Benchmark for Ba2CdSe3 (Pnma)

Volume: calculated: MACE-MPA-0 (machine-learned potential) 32.41 Å³/atom; r2SCAN+rVV10 31.04 Å³/atom; DFT-r2SCAN 31.7 Å³/atom; DFT-PBEsol 30.18 Å³/atom | experiment: 30.79 Å³/atom (diffraction)